Simulation summary

SCAN run on metacinnabar (mercury sulfide) finished: cell volume per atom = 25.7 Å³ per atom [expt.: volume = 25.05 Å³/atom (diffraction)]
PBE+U run on trigonal Na2Mn2Ag3O6 in P-31m, trigonal finished: cell volume per atom = 13.2 Å³ per atom
PBE run on HfZr3W2N6 in P-3m1 finished: cell volume per atom = 11.6 Å³ per atom
SevenNet-0 (machine-learned potential) run on tetragonal ordered W0.5Mo0.5O3 in P4mm, tetragonal finished: cell volume per atom = 14.5 Å³ per atom
LDA run on tetragonal NaAgSe in P4/nmm, tetragonal finished: cell volume per atom = 20.2 Å³ per atom
PET-OMat-S (machine-learned potential) run on FePtNi2 in Pmma, -1.5% biaxial strain in the (100) plane finished: cell volume per atom = 12.2 Å³ per atom
LDA run on orthorhombic ordered Ta0.6Nb0.4N in Amm2, orthorhombic finished: cell volume per atom = 10.5 Å³ per atom
LAK run on fluorite TiO2 in Fm-3m finished: cell volume per atom = 9.4 Å³ per atom [expt.: TiO2 (P42/mnm): volume = 10.39 Å³/atom (diffraction)]
EAM (force field) run on tetragonal NiAg3 in I4/mmm, tetragonal finished: cell volume per atom = 15.9 Å³ per atom
PBE+U run on tetragonal Sr2MnO3F in P4/nmm, tetragonal finished: cell volume per atom = 14.4 Å³ per atom
PBE run on rhombohedral GaAlNP in R3m, rhombohedral, at p = 8 GPa finished: cell volume per atom = 14.9 Å³ per atom
PET-MAD-S 1.6 (machine-learned potential) run on CuPt-ordered InAlP2 in R3m finished: cell volume per atom = 23.0 Å³ per atom
r²SCAN+D3(BJ) run on B2 AgMg in Pm-3m finished: cell volume per atom = 17.6 Å³ per atom [expt.: volume = 16.85 Å³/atom (diffraction)]
PBE run on Ta4NbC5 in I4/mmm, at 4 GPa finished: cell volume per atom = 11.1 Å³ per atom
SevenNet-l3i5 (machine-learned potential) run on ScB2N3 in Cmc21 finished: cell volume per atom = 7.9 Å³ per atom
SevenNet-l3i5 (machine-learned potential) run on Mo6CoAg in Pm-3, -0.8% biaxial strain in the (001) plane finished: cell volume per atom = 15.2 Å³ per atom
PBEsol run on NaMgVO4 in Cmcm finished: cell volume per atom = 11.9 Å³ per atom
PBE run on hexagonal HCdOCl in P63mc, hexagonal finished: cell volume per atom = 16.1 Å³ per atom [expt.: volume = 14.87 Å³/atom (diffraction)]
r2SCAN run on rhombohedral HfZr2NbN4 in R3m, rhombohedral, -1.5% uniaxial strain parallel to [0001] finished: cell volume per atom = 11.6 Å³ per atom
PET-OMat-S (machine-learned potential) run on trigonal CdZn5O6 in P3m1, trigonal, -1% biaxial strain parallel to (0001) finished: cell volume per atom = 12.9 Å³ per atom
r2SCAN run on CaHgGeSb2 in P-6m2, -2.4% biaxial strain in the (0001) plane finished: cell volume per atom = 31.1 Å³ per atom
PBE run on orthorhombic LiNiGe in Pnma, orthorhombic finished: cell volume per atom = 14.2 Å³ per atom
PET-MAD-S 1.6 (machine-learned potential) run on rhombohedral strontium nitride chloride in R-3m, rhombohedral, -1.5% biaxial strain parallel to (0001) finished: cell volume per atom = 22.7 Å³ per atom [expt.: unstrained Sr2NCl (R-3m): volume = 22.81 Å³/atom (diffraction)]
r2SCAN run on 6H-silicon carbide, initialized in the P63mc phase finished: cell volume per atom = 10.3 Å³ per atom [expt.: volume = 10.36 Å³/atom (6-layer polytype, diffraction)]